Computed values

| Compound | Space group | observed | Theory | Remark | Volume [Å3/atom] |
|---|---|---|---|---|---|
| B2 ScAg | Pm3̄m, no. 221 | volume = 19.86 Å³/atom (diffraction) | DFT (PBE) | - | 20.3 |
| Ag3Au2CuSn6 | R-3 | - | PET-OMAD-S (machine-learned potential) | - | 21.9 |
| Cs₃HF₂ | Immm, no. 71 | - | DFT-LDA | - | 25.5 |
| GeSiO4 | I-4 | - | DFT (PBE) | - | 15.7 |
| TiNbRh₅Cu₂Al₅ | P4mm, no. 99 | - | SevenNet-0 (machine-learned potential) | - | 14.0 |
| zinc-blende InN | - | InN (P63mc): volume = 15.39 Å³/atom (diffraction) | PBE+D3 | - | 15.8 |
| PdNiGe₂ | P2₁/m, no. 11 | - | DFT (PBE) | - | 15.2 |
| K₂Pt₄Se₃S₃ | Cm, no. 8 | - | MACE-MPA-0 (machine-learned potential) | - | 25.1 |
| Ni₂GaAs | Pmn2₁, no. 31 | - | DFT (PBEsol) | - | 13.2 |
| HfSnO₄ | I4₁/amd, no. 141 | - | r2SCAN meta-GGA | - | 12.9 |
| CoNiAg₂Cu₄ | P4/nmm, no. 129 | - | DFT (PBEsol) | - | 12.5 |
| Mg6CdHgF16 | C2/m | - | DFT (PBE) | doubtful: the cell isn't fully relaxed | 12.9 |